1. Hg3Mn3Se4Te2 in P3m1: DFT (PBEsol) (remark: not the ground state) V/N 28.5 Å3/atom
2. SrEuIr4Ge4 in Cmmm: MACE-MPA-0 (machine-learned potential) V/N 19.3 Å3/atom
3. SrYAu2Ga2 in P-3m1: PET-OMat-S (machine-learned potential) V/N 23.4 Å3/atom
4. HfSSe in P63mc, #186: optB88-vdW V/N 24.3 Å3/atom
5. Ti8CN in Fm-3m: OFR2 V/N 14.6 Å3/atom
6. W4Te5Se3 in Cm: rVV10 V/N 24.7 Å3/atom
7. Mg2Zn2STe3 in Pmm2, #25: MACE-MPA-0 (machine-learned potential) V/N 29.4 Å3/atom
8. AgGa4AlSe8 in P-42m, #111: TM V/N 24.1 Å3/atom
9. SrAl in R-3m, #166: BEEF-vdW V/N 36.9 Å3/atom
10. ScYO2 in R-3m: DFT (r2SCAN) V/N 15.6 Å3/atom
11. Sr2Pt2Ga in C2/m, #12: r²SCAN+SOC V/N 23.6 Å3/atom
12. Ge2As2Te5 in P-3m1, #164: rVV10 V/N 29.1 Å3/atom
13. calcium perrhenate in P-3m1, #164: PET-OMat-S+D3(BJ) (machine-learned potential) V/N 16.3 Å3/atom
14. cubic hafnium(IV) nitride: DFT (r2SCAN) V/N 10.8 Å3/atom; vs experimental value: volume 10.75 Å³/atom (diffraction)
15. BaSrHgP2 in Cmc21, #36: PBEsol+D3(BJ) V/N 26.0 Å3/atom
16. magnesium orthosilicate in P-3m1, #164: r²SCAN-L V/N 10.4 Å3/atom; vs experimental value: Mg2SiO4 (Pnma): volume 10.36 Å³/atom (295 K, diffraction)